DFT-PBEsol gives WNi₆In (space group P4/mmm, No. 123) a DOS within ~0.2 eV of E_F of 0.834 states/eV per atom, a Voigt–Reuss–Hill shear modulus of 91.47 GPa, an E_Hill of 240.2 GPa, an elastic stiffness constant C11 of 306.8 GPa, an elastic stiffness constant C12 of 171.3 GPa and an elastic stiffness constant C13 of 170.2 GPa.

DFT (r2SCAN) gives Pb6S5Se (space group C2/m) a cell volume per atom of 27 Å3/atom.

DFT-PBEsol predicts that BaYAgS₃ (space group Cmcm, No. 63) has a hole conductivity effective mass (directional harmonic mean) of 0.521 m0, a Voigt–Reuss–Hill shear modulus of 29.96 GPa, an E_Hill of 76.48 GPa, a ν (Hill average) of 0.276 and a speed of sound (longitudinal, polycrystalline) of 4.353 km s⁻¹.

In the lab, ZnS0.4Se0.6 (alloy, F-43m) shows a band gap of 2.83 eV (film, optical transmittance). hybrid DFT (HSE06) gives Zn₅S₂Se₃ (space group Imm2, No. 44) a computed band gap E_g of 2.7 eV.

MEAM (force field) predicts that Cu3Au-type PtCu₃ (+2.4% (001) biaxial strain) (remark: without LO-TO splitting) has a top zone-centre optical mode of 200 cm^-1.

hybrid DFT (HSE06) gives Cu2HgGeSe2Te2 (space group Fmm2) (-1.6% biaxial strain in the (010) plane) a strain energy of 4.223 meV atom⁻¹ and an average in-plane stress (tensile positive) of -1.639 GPa.

MS0 gives MgCdZnS3 (space group Cm) a hole conductivity effective mass (directional harmonic mean) of 0.547 m0.

r²SCAN+rVV10 predicts that BaNiBr₆ (space group R3̄m, No. 166) has a DOS within ~0.2 eV of E_F of 0.311 states/eV per atom.

DFT-PBEsol predicts that Mn₃CrRu₄ (space group Im3̄m, No. 229) has a crystallographic density D_x of 10.10 g/cm³, a mean nearest-neighbour distance of 2.550 Å, a unit cell dimension a of 5.889 Å and a ⟨d_NN⟩ (Mn site, 8-fold coordination) of 2.550 Å.

rVV10 predicts that α-SnSe (space group Pnma) (+4.5% shear strain between [010] and [100]) (remark: without LO-TO splitting) has a top zone-centre optical mode of 174 cm^-1.

DD-r²SCANH+SOC gives BaSnF6 (space group Fm-3m) (-1.6% biaxial strain in the (001) plane) (remark: doubtful: the k-points may have missed a band edge, or a crossing of bands) a computed band gap E_g of 12.6 eV.

DFT-PBEsol gives Mo₅PtAl₂ (space group P4̄m2, No. 115) a DOS within ~0.2 eV of E_F of 0.736 states/eV per atom, a Voigt–Reuss–Hill shear modulus of 93.50 GPa, an E_Hill of 247.2 GPa, an elastic stiffness constant C11 of 401.9 GPa, an elastic stiffness constant C12 of 160.2 GPa and an elastic stiffness constant C13 of 139.9 GPa.

PBEsol+SOC predicts that Pd₂PtCu (space group P4/mmm, No. 123) (in the Pd₂PtAu lattice) has a minimum optical phonon frequency ω_min at the Γ point (imaginary modes negative) of 82.29 cm^-1.

Measurements on BaBr2 (Pnma) find a volume of 33.90 Å³/atom (diffraction). DFT (LDA) gives fluorite-type BaBr2 (space group Fm-3m) a cell volume per atom of 35 Å3/atom.

DFT-PBEsol gives CdN₆ (space group C2, No. 5) (at a pressure of 15 GPa) a cell volume per atom of 10 Å3/atom.

PET-OMat-S (machine-learned potential) gives Pd₈Te (space group I4/mmm, No. 139) a bulk modulus B_0 of 154 GPa.